Calculated properties

Formula & Space group & Case & Theory & Remark & Result & observed \\
\hline
monoclinic ZrSiC$_{2}$ & Cm & -1% strain applied along the [001] axis & GGA-PBE & - & lattice constant a 27.25 Å; unit-cell edge length b 3.256 Å; unit cell dimension c 5.506 Å; crystal density 4.871 g/cm3; mean nearest-neighbour distance 1.989 Å; shortest Si–X distance (X in the first shell) 1.801 Å & - \\
Pb2SnTiO6 & P4/mmm & - & GGA-PBEsol & - & mean atomic volume 13 Å³ per atom & - \\
monoclinic MgHg$_{3}$S$_{3}$Se & Pm & - & PET-MAD-S 1.6 (machine-learned potential) & - & mean atomic volume 26 Å³ per atom & - \\
tetragonal MnCo$_{4}$Ni$_{3}$ & P-4m2 & - & MEAM (force field) & - & B$_{0}$ 191 GPa & - \\
Al6P2As3Sb & Cm & +1.6% uniaxial strain along [001] & GGA-PBE & - & mean atomic volume 24 Å³ per atom & - \\
trigonal HfMoN$_{2}$ & P-3m1 & ordering with P-3m1 symmetry, 8% of pairs unlike & PET-OMat-S (machine-learned potential) & - & polycrystalline shear modulus in the Voigt-Reuss-Hill approximation 142.3 GPa; VRH-averaged elastic modulus E 363.8 GPa; maximum zone-centre vibrational frequency of the computational cell 502.0 cm-1; total-energy difference E − E(ordered P3m1) 1.932 meV per atom; polycrystalline Poisson's ratio ν (Hill average) 0.278; longitudinal wave velocity of the polycrystalline aggregate 6.391 km s⁻¹ & - \\
Ga5Al3N8 & Cm & +0.75% uniaxial strain along [001] & GGA-PBEsol & - & mean atomic volume 11 Å³ per atom & - \\
rhombohedral Zr$_{5}$CN$_{4}$ & R-3m & - & GGA-PBEsol & - & mean atomic volume 12 Å³ per atom & - \\
Co4GeSi3 & P21 & +1% uniaxial strain along [001] & GGA-PBEsol & - & mean atomic volume 11 Å³ per atom & - \\
rhombohedral ZrTiN$_{2}$ & R-3m & - & GGA-PBEsol & - & lattice constant a 3.106 Å; unit cell dimension c 15.14 Å; crystal density 6.580 g/cm3; mean nearest-neighbour distance 2.170 Å & - \\
rhombohedral Sr$_{3}$Bi$_{2}$O$_{8}$ & R-3m & - & WC & - & formation energy per atom -1.7 eV per atom & - \\
ordered In0.25Ga0.25Sc0.5N & P-42m & with the lattice vectors of InGaAl2N4 & GW (G0W0@PBE) & - & calculated band gap E$_{g}$ 3.0 eV & - \\
monoclinic SnWSe$_{4}$ & P2/m & at p = 2 GPa & rev-vdW-DF2 & - & lattice constant a 5.626 Å; unit-cell edge length b 3.544 Å; unit cell dimension c 6.890 Å; crystal density 7.490 g/cm3; mean nearest-neighbour distance 2.569 Å; shortest Sn–X distance (X in the first shell) 2.779 Å & - \\
tetradymite-type Sb$_{2}$SeTe$_{2}$ & R-3m & - & PBE+D3(BJ) & - & lattice constant a 4.188 Å; unit cell dimension c 29.31 Å; crystal density 6.465 g/cm3; mean nearest-neighbour distance 2.987 Å; shortest Te–X distance (X in the first shell) 2.985 Å; longest Te–neighbour distance in the first coordination sphere 2.985 Å & a = 4.188, c = 29.937 Å (302 K, diffraction) \\
tetragonal Zr$_{2}$PbSiO$_{8}$ & I-4m2 & - & PET-MAD-S 1.6 (machine-learned potential) & - & mean atomic volume 12 Å³ per atom & - \\
cubic Ge$_{5}$C$_{3}$ & P-43m & - & PET-MAD-S 1.6 (machine-learned potential) & without LO-TO splitting & top zone-centre optical mode 610 cm-1 & - \\
hexagonal CaPb$_{2}$ & P6$_{3}$/mmc & -1% equibiaxial strain in (0001) & LDA & - & mean atomic volume 29 Å³ per atom & - \\
rhombohedral Pb$_{3}$ZnSeTe$_{3}$ & R3m & - & AM05 & - & formation energy per atom -0.2 eV per atom & - \\
h-BN & - & +1.2% strain applied along the [11-20] axis & B3LYP & - & calculated band gap E$_{g}$ 5.1 eV & unstrained BN (hexagonal, P63/mmc): band gap 5.97 eV (bulk) \\
ZrMoTeO8 & P3m1 & - & r²SCAN & - & calculated minimum vertical band gap 3.744 eV & - \\
tetragonal LaTiO$_{2}$Se & P4/mmm & lattice parameters set to LaTiO$_{2}$S values & SCAN & - & DOS within ~0.2 eV of E$_{F}$ 0.341 states/eV per atom & - \\
Sn$_{6}$MgZnO$_{8}$ & - & free-standing 2D crystal, ε$_{biax}$ = +2% in plane & GGA-PBEsol & doubtful & electron affinity χ 2.3 eV & - \\
trigonal GaAlSb$_{2}$ & P3m1 & -1% equibiaxial strain in (11-20) & MACE-MPA-0 (machine-learned potential) & without LO-TO splitting & top zone-centre optical mode 287 cm-1 & - \\
Pd5TlAs & P4/mmm & -2% uniaxial strain along [100] & PET-OMat-S (machine-learned potential) & - & strain energy 1.874 meV per atom; longitudinal stress in uniaxial tension (+) or compression (−) -1.682 GPa & - \\
trigonal Te & - & +1% strain applied along the [1-100] axis & PBE+D3(BJ) & - & avg. transverse strain ε$_{T}$ -0.273 % & - \\
tetragonal KMgAs & P4/nmm & - & GGA-PBEsol & - & lowest optical phonon frequency at Γ (imaginary shown as negative) 99.39 cm-1 & - \\
MgHgSe2 & P3m1 & -2.25% uniaxial strain along [1-100] & GGA-PBEsol & - & avg. transverse strain ε$_{T}$ 0.829 % & - \\
tetragonal Cu$_{2}$CdSiSe$_{4}$ & I-4 & +1.2% equibiaxial strain in (001) & PET-OMAD-S (machine-learned potential) & - & strain energy 1.283 meV per atom; average in-plane stress (tensile positive) 0.771 GPa & - \\
tetragonal MgLa$_{2}$GeO$_{6}$ & P4/mmm & - & HSE06@PBE & - & calculated band gap E$_{g}$ 4.7 eV & - \\
orthorhombic MnFe$_{2}$Pt$_{2}$Ni$_{7}$ & Pmm2 & - & GGA-PBE & - & formation energy per atom -0.2 eV per atom & - \\
quartz-type GeO$_{2}$ & - & - & GGA-PBEsol & without LO-TO splitting & top zone-centre optical mode 903 cm-1 & highest zone-centre phonon 960 cm⁻¹ (Raman) \\
InGaS2 & P63mc & +3% biaxial strain in the (0001) plane, other dimensions held & PBE0@PBE & - & calculated minimum vertical band gap 1.982 eV & - \\